First-principles data

When the (100) surface of Ag2CuSn in Pmn21 (6.9 Å film) is calculated with DFT (PBE), the vacuum work function is 4.32 eV. When a (110) film of CuInAl (about 9 Å thick, with Tl for the outermost In) is calculated with DFT (PBEsol), the vacuum work function is 4.29 eV. We ran DFT-LDA on a neutral germanium-on-indium antisite defect (Ge(In)) in a sheet of GeIn2Te4 (28 atoms/cell) and found that its vacuum work function is 5.39 eV. When the (010) surface plane of Mo2W in Fmmm (4.4 Å thick film) is calculated with DFT (PBE), the vacuum work function is 4.49 eV. When the (10-10) surface of WN in P63/mmc (9.8 Å film) is calculated with DFT (PBEsol), the vacuum work function is 4.58 eV. Experiment gives WN (phase not stated) a work function of 5 eV. When the (110) surface plane of B1 zinc monoxide (10.7 Å thick film) is calculated with PBE+D3(BJ), the vacuum work function is 5.12 eV. In experiments on ZnO (wurtzite, P63mc), the work function is 4.5 eV (nominal, varies with doping and surface). When the (100) surface plane of Mo3W2 in C2/m (7.0 Å thick film) is calculated with DFT (PBEsol), the vacuum work function is 4.22 eV. When the (100) surface plane of hafnium zirconate in Cmmm (3.4 Å thick film) is calculated with DFT (PBE), the vacuum work function is 5.89 eV. When the (11-20) surface plane of Ca2P in R-3m (6.2 Å thick film) is calculated with DFT (PBE), the vacuum work function is 2.81 eV. When a two-dimensional structure of 3R-niobium(IV) selenide (layer number N = 1) is calculated with DFT-LDA, the vacuum work function is 5.89 eV. In experiments on NbSe2 (P63/mmc), the work function is 5.9 eV. When the (010) surface plane of GeSiTi2 in C2/m (3.6 Å thick film) is calculated with r2SCAN+SOC, the vacuum work function is 3.85 eV. We ran revPBE+D3(BJ) on the (110) surface plane of B2 CuZn (6.3 Å thick film) and found that its vacuum work function is 4.50 eV.